{"formula": "full-Heusler AlFeCo2", "case": "Mn-on-Co substitution, 1 out of 16", "xc": "r²SCAN", "electronic DOS in a window of about ±0.4 eV centered on the Fermi energy [states/eV per atom]": 0.297, "near-E_F spin polarization [%]": 17.79, "net spin magnetization integrated over the cell [μB]": 44, "largest local magnetic moment (spin contribution) [μB]": 3.349}
{"formula": "triclinic TiSnO3", "sg": "P-1", "case": "Pb-on-Sn substitution, 1 out of 6", "xc": "r²SCAN", "calculated width of the largest electronic gap close to E_F [eV]": 2.416, "calculated energy separation between the highest filled and lowest empty states [eV]": 2.416, "experiment": "undoped TiSnO3 (R-3): band gap 1.82 eV (powder, diffuse reflectance)"}
{"formula": "monoclinic PdGeBi (100)", "sg": "C2/m", "case": "slab thickness = 13.1 Å", "xc": "PBEsol", "electronic DOS in a window of about ±0.2 eV centered on the Fermi energy [states/eV per atom]": 0.406}
{"formula": "rhombohedral Te2Se", "sg": "R3m", "case": "atomically thin sheet, 4-layer stack", "xc": "HSE06+D3(BJ)", "remark": "doubtful", "workfunction [eV]": 6.0}
{"formula": "Pb2ZnSnTe4", "sg": "P4/mmm", "xc": "PET-OMat-S (machine-learned potential)", "volume per atom [Å^3/atom]": 32}
{"formula": "HfSHBr", "case": "Nb-on-Hf substitution in a sheet, 1 out of 9", "xc": "PBEsol", "remark": "doubtful", "workfunction [eV]": 5.0}
{"formula": "orthorhombic InLa2Ge (010)", "sg": "Amm2", "case": "slab thickness = 9.2 Å", "xc": "HSE06", "workfunction [eV]": 3.1}
{"formula": "hexagonal Ti4SbN2S", "sg": "P-6m2", "case": "neutral C at an interstitial site, 32 atoms per supercell", "xc": "r²SCAN", "largest displacement magnitude among host-lattice atoms [Å]": 0.278}
{"formula": "tetragonal Zn4Pt2Sr (100)", "sg": "P42/mnm", "case": "slab thickness = 11.5 Å", "xc": "r²SCAN", "average distance from each atom to its closest neighbor [Å]": 2.619, "separation of the film's two opposite outermost atomic planes [Å]": 11.39, "shortest interatomic distance [Å]": 2.447}
{"formula": "InGa6Sb7", "sg": "P1", "case": "Cd substituting for Ga (site 1 of 3), 1 in 12", "xc": "optB88-vdW", "calculated energy separation between the highest filled and lowest empty states [eV]": 0.000}
{"formula": "SrSnO3", "sg": "Imma", "xc": "r²SCAN", "median optical excitation energy [eV]": 9.491}
{"formula": "In5Ga2As2Sb5", "sg": "R3m", "case": "neutral Sb vacancy (site 2 of 5), 42-atom cell", "xc": "HSE06", "electronic DOS in a window of about ±0.4 eV centered on the Fermi energy [states/eV per atom]": 0.175}